DFT results

Al2Au2Zr (Pbcm) by r2SCAN -> E_form -0.58 eV/atom
NiO5Zr2 (P2_1/c) by r2SCAN+U -> E_form -3.13 eV/atom
CuNi3O4 (Cmmm) by r2SCAN+U -> E_form -1.09 eV/atom
AlCOSc (R-3m) by r2SCAN+rVV10 -> E_form -1.95 eV/atom
AlCa3Ir2MgNaO12 (I4_1/a) by r2SCAN -> E_form -2.20 eV/atom
CsFeMoO5 (P2_1) by r2SCAN -> E_form -2.03 eV/atom
Ag2Bi2O3 (Pm) by r2SCAN+rVV10 -> E_form -0.89 eV/atom
Al2MnTe4 (P-3m1) by r2SCAN+rVV10 -> E_form -0.52 eV/atom
BeMnF6 (Imm2) by r2SCAN -> E_form -2.90 eV/atom
AsCu2F (P2_1) by r2SCAN+rVV10 -> E_form -0.72 eV/atom
Pt3RhO5 (Pm) by r2SCAN -> E_form -0.59 eV/atom
As3BTi5 (P6_3/mcm) by revTPSS -> E_form -1.03 eV/atom
MnMoO6 (Pc), non-spin-polarized by r2SCAN -> E_form -1.47 eV/atom
Sb2SnZn (P2/m) by r2SCAN+rVV10 -> E_form -0.01 eV/atom
nitronium nitrate (N2O5) (P6_3/mmc) by r2SCAN+rVV10 -> E_form -0.18 eV/atom; vs observed: formation enthalpy -43.1 kJ/mol (solid, 298 K)
Gd2MoO5 (C2/m) by r2SCAN -> E_form -3.17 eV/atom
CRu4 (P-3m1) by r2SCAN -> E_form 0.08 eV/atom
O10W2Zr3 (P2_1/c) by HSE06 -> E_form -2.87 eV/atom
BaMgO2 (P3121) by r2SCAN+rVV10 -> E_form -2.86 eV/atom
CsPO3 (Pma2) by r2SCAN0 -> E_form -2.44 eV/atom; vs observed: CsPO3 (P21/c): formation enthalpy -1241 kJ/mol (298.15 K, National Bureau of Standards evaluation)
SbSe4Si (C2/c) by r2SCAN+rVV10 -> E_form -0.36 eV/atom
Ba3Mn2As2Te2 (I4/mmm) by r2SCAN+rVV10 -> E_form -1.43 eV/atom
GaScSeTe2 (C2/m) by r2SCAN+rVV10 -> E_form -1.05 eV/atom
C2Ti3 (P-3m1) by r2SCAN -> E_form -0.85 eV/atom